Computed values

* NbVSe6 (space group Pm): r²SCAN+rVV10 maximum on-site magnetic moment 1.30 Bohr magnetons, saturation magnetization 0.00 T, Fermi-level spin polarization magnitude 0.00 %, ferromagnetic stabilization energy relative to the lowest competing magnetic order -26 meV per magnetic atom
* Zn3Sb2As4 (space group P21, no. 4): r2SCAN theoretical minimum direct band gap 0.38 eV
* Y-Fe-Ir compound YFeIr (space group P4122, no. 91): r2SCAN theoretical band gap Eg 0.0 eV
* Ni-Cu-Sn compound NiCu6Sn (space group Pmmn, no. 59): r2SCAN heat of formation 0.0 eV atom⁻¹
* nickel indium gallium oxide Ni2InGaO5 (space group Cmcm, no. 63): r²SCAN+U heat of formation -1.6 eV atom⁻¹
* KSrGeNbO6 (space group P4/nmm, no. 129): AFQMC on the volume (with the RPA's size correction) AFQMC bulk modulus 191 GPa, V_AFQMC 11.71 Å³/atom, relative AFQMC correction to the equilibrium volume -0.7 %
* yttrium ruthenium oxide Y2RuO5 (space group C2/m, no. 12): r²SCAN+rVV10 mass density 5.74 g/cm3, energy above the lowest-energy combination of other phases 29 meV per atom, E_coh per atom 6.62 eV atom⁻¹
* cobalt hafnium selenide CoHf2Se6 (space group P-31m, no. 162): r²SCAN+rVV10 mass density 7.08 g/cm3, energy above the lowest-energy combination of other phases 133 meV per atom, E_coh per atom 4.86 eV atom⁻¹, DOS(EF) 0.45 per eV per atom
* calcium yttrium hafnium selenide CaY2HfSe6 (space group R3, no. 146): r2SCAN mass density 5.20 g/cm3, energy above the lowest-energy combination of other phases 64 meV per atom, E_coh per atom 5.15 eV atom⁻¹
* Cr3Si4O12 (space group P1): r²SCAN+U+rVV10 bulk modulus 71 GPa
* manganese gold antimonide MnAuSb (space group F-43m, no. 216): r²SCAN+rVV10 V/N 22 Å³/atom [experimental value: volume 21.58 Å³/atom (diffraction)]
* iron palladium zinc arsenide FePd2ZnAs (space group P4/nmm, no. 129), (001) surface plane: r2SCAN E_surf 1.0 J/m²
* KBaNbMoO6 (space group Fddd), double counting: following, bands: pbesol, kelvin: 600: PBEsol+DMFT at 600 K, paramagnetic charge gap of the paramagnetic DMFT solution 0.0 eV, DFT+DMFT mass enhancement factor 2.04, DMFT Sommerfeld coefficient Cel/T per formula unit 29.7 mJ/(mol K²), maximum persistent local magnetic moment along one axis in the paramagnetic state (DMFT) 0.86 Bohr magnetons, highest DMFT-calculated instantaneous local moment along the quantization axis 1.85 Bohr magnetons
* vanadium ruthenium boride VRu2B (space group Cmce, no. 64): r2SCAN heat of formation -0.4 eV atom⁻¹
* V2SiO6 (space group P42/mnm, no. 136): r²SCAN+U V/N 9 Å³/atom
* pyrochlore Lu2Ge2O7 (space group Fd-3m), (211) surface: r2SCAN WF 5.3 eV